{"formula": "Al3As4In4P3", "sg": "#160", "case": "+0.5% biaxial strain in the (0001) plane", "xc": "GGA-PBEsol", "calculated smallest direct gap [eV]": 0.431}
{"formula": "Mo2O7SVW", "sg": "#8", "xc": "r2SCAN+rVV10", "remark": "doubtful: it includes the strain energy of another functional's geometry", "formation energy [eV/atom]": -1.96}
{"formula": "dinickel boride (Ni2B)", "sg": "#140", "case": "+1% biaxial strain in the (100) plane", "xc": "GGA-PBE", "lattice constant c [Å]": 4.308, "density [g/cm³]": 7.976, "mean distance to the nearest neighbour [Å]": 2.131, "shortest distance from Ni to its first shell of neighbours [Å]": 2.131, "longest distance from Ni to its first shell of neighbours [Å]": 2.754, "experimental value": "unstrained Ni2B (I4/mcm): a = 4.991, c = 4.247 Å (XRD), density = 8.03 g/cm³ (X-ray)"}
{"formula": "BiPb3Rb2", "sg": "#166", "case": "on the lattice of K2BiPb3", "xc": "r2SCAN meta-GGA", "calculated band gap [eV]": 0.00}